Calculated properties

Within HSE12s, CdMg₂Ni (space group No. 225) is found to have a computed band-gap energy of 0.00 eV.
In the lab, unstrained AlNi (Pm-3m) shows a volume of 11.96 Å³/atom (diffraction). Within MEAM (force field), AlNi (space group C2/m) (-3% biaxial strain in the (001) plane) (remark: doubtful: it relaxed to a cell whose proportions differ from the given one's by over 8%) is found to have a V/N of 12.5 A^3/atom.
Within PBEsol, Au₆CoMnPd (space group No. 8) is found to have a V/N of 15.7 A^3/atom.
Within HSE06, NbRu4Al (space group F-43m) is found to have a V/N of 14.9 A^3/atom.